ZnCdTe2 (R3m); LDA; electron band mass: 0.07 m₀
UNBr (P4/nmm); rVV10; net spin moment: 0.67 μB per atom
Fe3Sn (P63/mmc); PBEsol; electronic density of states near the Fermi level (within about 0.2 eV): 0.645 states/eV per atom; spin polarization P close to the Fermi level: -5.71 %; highest spin moment of any atom: 2.234 μ_B; vs lab value: ordered moment 2.2 μB (for Fe, saturation magnetisation)
IrCo5Ag2 (Amm2), +1% [001] uniaxial strain; PBEsol; lattice parameter a: 4.195 Å; cell length b: 5.389 Å; unit cell dimension c: 8.968 Å; density: 11.51 g/cm3; average distance from each atom to its closest neighbor: 2.474 Å; minimum first-shell distance around Co: 2.389 Å